Within DFT-LDA, β-SrCN2 (-1.6% biaxial strain in the (0001) plane) is found to have a hole mass (harmonic mean over directions) of 0.762 m_e, an energy relative to the unstrained cell of 2.534 meV/atom and a mean in-plane stress, positive in tension of -1.588 GPa.
Ca2PI (R-3m, no. 166) (-2.4% biaxial strain in the (11-20) plane, other dimensions held) was studied in mBJ, where its hole mass (harmonic mean over directions) equals 0.863 m_e.
AlBP2 (P3m1, no. 156) was studied in GGA-PBE, where its hole mass (harmonic mean over directions) equals 0.410 m_e.
NaScSe2 (R-3m, no. 166) was studied in rSCAN, where its hole mass (harmonic mean over directions) equals 0.397 m_e.
Within GGA-PBEsol, Li3Sb (Fm-3m) is found to have a hole mass (harmonic mean over directions) of 0.279 m_e, a shear modulus (Hill average) of 27.78 GPa, a Young's modulus (Hill average) of 65.50 GPa, an elastic constant C11 of 48.77 GPa and an elastic constant C12 of 26.60 GPa.
Experimentally, GaP (F-43m) at ambient pressure has a hole mass of 0.5 m_e (298 K), a shear modulus of 55.3 GPa (isotropic average of measured elastic constants) and a Young's modulus of 142 GPa. Experimentally, GaP (cubic, F-43m) at ambient pressure has a C12 of 62 GPa. Experimentally, GaP (zincblende, F-43m) has a C11 of 141.2 GPa (single crystal, 300 K, n-type, 1-8e16 cm-3). zinc-blende GaP (F-43m) (at 1.5 GPa) was studied in GGA-PBEsol, where its hole mass (harmonic mean over directions) equals 0.212 m_e, its shear modulus (Hill average) equals 53.69 GPa, its Young's modulus (Hill average) equals 134.7 GPa, its elastic constant C11 equals 141.1 GPa and its elastic constant C12 equals 66.76 GPa.
Ba2AsCl (R-3m, no. 166) was studied in GGA-PBEsol (remark: doubtful), where its hole mass (harmonic mean over directions) equals 1.160 m_e.
Within GGA-PBEsol, FeSi-type RuSi (P213) (remark: doubtful: the gap is so narrow that the bands may be inverted) is found to have a hole mass (harmonic mean over directions) of 1.210 m_e.
TiOS (P213, no. 198) (on the lattice of ZrOS) was studied in GGA-PBEsol, where its hole mass (harmonic mean over directions) equals 0.735 m_e.
Within r²SCAN, NaCl-type MgSe (+1.5% uniaxial strain along [110]) is found to have a hole mass (harmonic mean over directions) of 0.398 m_e, an energy relative to the unstrained cell of 1.569 meV/atom and a uniaxial stress, positive in tension of 1.656 GPa.
BN (F-43m) was studied in WC, where its hole mass (harmonic mean over directions) equals 0.531 m_e.
Na3As-type Li3P (+1.5% biaxial strain in the (11-20) plane, other dimensions held) was studied in r²SCAN, where its hole mass (harmonic mean over directions) equals 0.627 m_e.
marcasite-type OsSb2 was studied in GGA-PBE, where its hole mass (harmonic mean over directions) equals 0.447 m_e.
AlInSb2 (P-4m2, no. 115) was studied in GGA-PBEsol, where its hole mass (harmonic mean over directions) equals 0.079 m_e, its shear modulus (Hill average) equals 24.64 GPa, its Young's modulus (Hill average) equals 63.20 GPa, its highest zone-centre vibration of the computed cell equals 308.5 cm⁻¹, its energy of mixing from AlSb and InSb in the F-43m structure equals 7.219 meV/atom and its Poisson's ratio (Hill average) equals 0.283.
Experiment gives unstrained CdSe (P63mc) a hole mass of 0.6 m_e (density-of-states). Within PW91, zinc-blende CdSe (F-43m) (-1.6% uniaxial strain along [001]) is found to have a hole mass (harmonic mean over directions) of 0.131 m_e, an energy relative to the unstrained cell of 0.631 meV/atom and a uniaxial stress, positive in tension of -0.372 GPa.
rock-salt SrS (Fm-3m, no. 225) was studied in LAK, where its hole mass (harmonic mean over directions) equals 0.605 m_e.
In experiments on unstrained CdS (P63mc), the hole mass is 0.8 m_e (density-of-states). zinc-blende CdS (+1.2% biaxial strain in the (001) plane) was studied in WC, where its hole mass (harmonic mean over directions) equals 0.264 m_e, its energy relative to the unstrained cell equals 1.014 meV/atom and its mean in-plane stress, positive in tension equals 0.526 GPa.
Within GFN1-xTB (tight binding), cubic BAs (+2.4% biaxial strain in the (111) plane, other dimensions held) is found to have a hole mass (harmonic mean over directions) of 0.201 m_e, an energy relative to the unstrained cell of 18.16 meV/atom and a mean in-plane stress, positive in tension of 8.728 GPa.
Within PBE+D3(BJ), LiO3Br (R3m) is found to have a hole mass (harmonic mean over directions) of 1.104 m_e.
Li2ZrN2 (P-3m1, no. 164) (+1.6% biaxial strain in the (0001) plane) was studied in GGA-PBE, where its hole mass (harmonic mean over directions) equals 0.497 m_e.
B3 BeTe was studied in PBE+SOC, where its hole mass (harmonic mean over directions) equals 0.256 m_e.
Within SCAN, Al3NP2 (P3m1) is found to have a hole mass (harmonic mean over directions) of 0.387 m_e.
Within PBE+D3(BJ), alpha-quartz SiO2 (P3121, no. 152) (+1% biaxial strain in the (0001) plane) (remark: doubtful) is found to have a hole mass (harmonic mean over directions) of 3.360 m_e.
Within GGA-PBE, ScAlN2 (P-4m2) is found to have a hole mass (harmonic mean over directions) of 1.886 m_e.
Within GLLB-SC, cubic Li3Bi is found to have a hole mass (harmonic mean over directions) of 0.259 m_e.
Within r²SCAN, rock-salt NaBr (Fm-3m, no. 225) (-1.5% biaxial strain in the (110) plane, other dimensions held) is found to have a hole mass (harmonic mean over directions) of 1.092 m_e, an energy relative to the unstrained cell of 1.896 meV/atom and a mean in-plane stress, positive in tension of -0.846 GPa.
GaAl3N4 (I-42m, no. 121) (-4.5% biaxial strain in the (100) plane, other dimensions held) was studied in GGA-PBE (remark: doubtful), where its hole mass (harmonic mean over directions) equals 0.676 m_e.
Within DFT-LDA, NaN3 (R-3m, no. 166) is found to have a hole mass (harmonic mean over directions) of 2.092 m_e.
SnSi3C4 (P-43m) was studied in WC, where its hole mass (harmonic mean over directions) equals 0.596 m_e.
Within GGA-PBEsol, ScAgSe2 (P-3m1) (+1.5% biaxial strain in the (0001) plane, other dimensions held) is found to have a hole mass (harmonic mean over directions) of 0.243 m_e, an energy relative to the unstrained cell of 4.607 meV/atom and a mean in-plane stress, positive in tension of 2.368 GPa.
Within DFT-LDA, rock-salt CaSe (Fm-3m) is found to have a hole mass (harmonic mean over directions) of 0.357 m_e, a shear modulus (Hill average) of 37.58 GPa, a Young's modulus (Hill average) of 92.50 GPa, an elastic constant C11 of 132.7 GPa and an elastic constant C12 of 19.49 GPa.
Within GGA-PBEsol, BGaP2 (R3m, no. 160) is found to have a hole mass (harmonic mean over directions) of 0.260 m_e, a shear modulus (Hill average) of 80.32 GPa, a Young's modulus (Hill average) of 194.4 GPa, an elastic constant C11 of 212.0 GPa and an elastic constant C12 of 51.93 GPa.